SnPb₂SSe₂ in Imm2; GGA-PBEsol; lowest zone-center optical phonon frequency (negative if imaginary) 31.60 cm-1
Co₄WNb in F4̄3m; PBEsol+DMFT; largest long-lived d-shell local moment in the paramagnetic state 0.324 μ_B; maximum equal-time d-shell moment 1.744 μ_B; ratio of the quasiparticle effective mass to the band mass 1.419
CoAl₇Pd₄ in Amm2, intermediate pair configuration; HSE; DOS within ~0.4 eV of E_F 0.343 states/eV per atom; spin polarization near E_F -4.79 %; total spin magnetic moment of the cell 3.878 μ_B; highest spin moment of any atom 2.061 μ_B
YTaN2O in Ima2; vdW-DF2; theoretical band-gap energy 1.52 eV; vs measured: YTaN2O (alloy, Pnma): band gap 2.1 eV (diffuse reflectance)
Co₂LaBP in I4mm, neutral P vacancy, calculated in a cell of 25 atoms; PBEsol+DMFT; largest long-lived d-shell local moment in the paramagnetic state 0.146 μ_B; maximum equal-time d-shell moment 1.426 μ_B
RbSnCl2I in P21/m, (110) surface, 9.2 Å film; PBEsol+D3(BJ) (remark: doubtful: it includes the strain energy of another functional's geometry); surface energy γ 0.21 J/m^2
SrCuZn2Ga in Imm2, (010) surface, 8.5 Å film; GGA-PBEsol; WF 3.55 eV
W3MoS4Te4, Cl substituting for S (site 2 of 2) in a sheet, 1 in 12; r²SCAN; unit cell dimension a 3.383 Å; unit-cell parameter b 11.70 Å; out-of-plane distance between the outermost atoms 3.661 Å; average distance from the dopant site to its 3 nearest neighbors 2.520 Å; ΔA_atom/A_atom 1.081 %